La2(CN2)3 (C2/c) was studied in r²SCAN+rVV10, where its net moment equals 0.00 μB per atom. The (102) face of V20Si4C7As (Cmm2) was studied in DFT-r2SCAN, where its surface energy equals 2.61 J/m². Within DFT-r2SCAN, Rb3NaW2O8 (P-3m1) is found to have a binding energy of a hydrogen-like donor of 224.54 meV, an orbital radius of a hydrogen-like donor of 4.8 Å and a static permittivity that screens a point charge of 8.2. A neutral missing Pb atom in rock salt lead selenide (Fm-3m) (at the Pb-rich extreme) was studied in r²SCAN+rVV10, where its defect formation energy equals 1.99 eV. The (111) face of full-Heusler Fe2MnGe was studied in DFT-r2SCAN, where its surface energy equals 1.82 J/m². LiCo8Ni23 (P4/mmm) was studied in DFT-r2SCAN, where its density equals 8.89 g/cm³, its energy above competing phases equals 38 meV/atom, its cohesive energy equals 4.55 eV/atom and its states at Fermi level equals 1.15 per eV per atom. Sr9Sn3O2 (P-3m1) was studied in DFT-r2SCAN, where its density equals 4.57 g/cm³, its energy above competing phases equals 49 meV/atom and its cohesive energy equals 3.58 eV/atom. SrZn2Sb2 (P-3m1) was studied in DFT-r2SCAN, where its energy of formation equals -0.61 eV per atom. Ba3Ir2O9 (R-3m) was studied in DFT-r2SCAN, where its bulk modulus equals 104 GPa. Within DFT-r2SCAN, LaNi3Rh2 (Cmmm) is found to have a bulk modulus of 169 GPa. The (110) surface of ZrTaN (P4/nmm) was studied in DFT-r2SCAN, where its work function equals 3.81 eV. Ti16Si31As (C2) was studied in DFT-r2SCAN, where its bulk modulus equals 148 GPa. Within an optimally tuned hybrid with spin-orbit coupling, Sr2CaMoO6 (P21/c) is found to have a computed band gap of 4.30 eV. When it is measured, the band gap is 2.7 eV (powder, diffuse reflectance). A dilute Cl solute in Ti2NbC3 (Pnma) was studied in DFT-r2SCAN, where its heat of solution of Cl on C's site equals -0.26 eV, its heat of solution of Cl on C's site at saturation equals 2.11 eV and its change of volume by one atom of Cl on C's site equals 10.7 Å³. P4Se4 (P2_1/c) was studied in DFT-HSE06, where its computed band gap equals 1.99 eV. Fe8AuSe15 (P1) was studied in DFT-r2SCAN, where its density equals 6.45 g/cm³, its energy above competing phases equals 145 meV/atom and its cohesive energy equals 3.47 eV/atom.